Calculated properties

When MoSiC2 (P-4m2) is calculated with PBE, the formation energy is 0.40 eV/atom.

We ran SCAN on Nb4TaN5 (R-3m) (remark: doubtful: it includes the strain energy of another functional's geometry) and found that its formation energy is -1.08 eV/atom.

We ran PBE on YSc3In3N7 (I4mm) and found that its formation energy is -0.89 eV/atom.

When ScGa2AlN4 (P3m1) is calculated with PBE (remark: doubtful: it includes the strain energy of another functional's geometry), the formation energy is -0.97 eV/atom.

We ran PET-MAD-S 1.6 (machine-learned potential) on SnGe3S4 (C2/m) and found that its formation energy is -0.23 eV/atom.

We ran PET-OMat-S (machine-learned potential) on Fe3Co3PtNi5 (Pm) and found that its formation energy is -0.09 eV/atom.

When CoCu (P-6m2) is calculated with PBEsol, the formation energy is 0.16 eV/atom.

When Ni3Pd (Pmmn) (ferromagnetically ordered) is calculated with r2SCAN (remark: doubtful: it includes the strain energy of another functional's geometry), the formation energy is 0.07 eV/atom.

When SrInAs (P3m1) is calculated with PBE, the formation energy is -0.76 eV/atom.

We ran PET-OMAD-S (machine-learned potential) on ZrWN2 (R-3m) and found that its formation energy is -1.00 eV/atom.

We ran SevenNet-l3i5+D3(BJ) (machine-learned potential) on Li2H2OS (Pm) and found that its formation energy is -1.12 eV/atom.

When Bi2TiAlO6 (P4/mmm) is calculated with WC (remark: doubtful: it includes the strain energy of another functional's geometry), the formation energy is -2.07 eV/atom.

We ran PBEsol on Cu2GaBS4 (I-4) and found that its formation energy is -0.51 eV/atom.

Experiment gives ZrO2 (P21/c) a formation enthalpy of -1101 kJ/mol (at 298.15 K). We ran PBEsol on ZrO2 (P3121) and found that its formation energy is -3.19 eV/atom.

We ran PET-MAD-S 1.6 (machine-learned potential) on In3GaSe4 (I-42m) and found that its formation energy is -0.57 eV/atom.

We ran MACE-MPA-0 (machine-learned potential) on InAl3O6 (Cm) and found that its formation energy is -2.66 eV/atom.

When Pb2SSe (Pmm2) is calculated with PBE, the formation energy is -0.54 eV/atom.

When Ag3NbSe4 (Ima2) is calculated with PBEsol, the formation energy is -0.19 eV/atom.

We ran PBEsol on CoPt3Cu3 (Imm2) and found that its formation energy is 0.05 eV/atom.

In the lab, MoN (phase not stated) shows a formation enthalpy of -17 kcal/mol. We ran PBEsol on WC-type MoN and found that its formation energy is -0.55 eV/atom.

When MnFe2Ni3 (P2/m) is calculated with MACE-MPA-0 (machine-learned potential), the formation energy is -0.04 eV/atom.

We ran PBEsol on In2GeHfO7 (Cm) and found that its formation energy is -2.17 eV/atom.

When InGa2AlP4 (Pm) is calculated with PBE, the formation energy is -0.40 eV/atom.

Experiment gives NaBr (Fm-3m) a formation enthalpy of -361 kJ/mol (compiled standard enthalpy). We ran PET-MAD-S 1.6 (machine-learned potential) on NaBr (P63/mmc) (initially wurtzite) and found that its formation energy is -1.84 eV/atom.

When PtPdCo2Si4 (Pm) is calculated with optB86b-vdW (remark: doubtful: it includes the strain energy of another functional's geometry), the formation energy is -0.59 eV/atom.

We ran LDA on NiV2 (Fm-3m) and found that its formation energy is 0.49 eV/atom.

We ran PBE+D3(BJ) on VTaSe4 (P-6m2) (ferromagnetically ordered) and found that its formation energy is -0.74 eV/atom.

We ran PBE+D3(BJ) on WSSe (R3m) and found that its formation energy is -0.76 eV/atom.

When Mn5S8 (C2/m) is calculated with PBEsol, the formation energy is -0.66 eV/atom.

We ran PBE on GeHfO3 (Amm2) (remark: doubtful) and found that its formation energy is -2.43 eV/atom.

We ran LAK on Sr2CaTa3O9 (P4/mmm) (remark: doubtful: it includes the strain energy of another functional's geometry) and found that its formation energy is -3.11 eV/atom.

When Cr2MnAs3 (P-3m1) is calculated with PBE (remark: doubtful: it includes the strain energy of another functional's geometry), the formation energy is -0.18 eV/atom.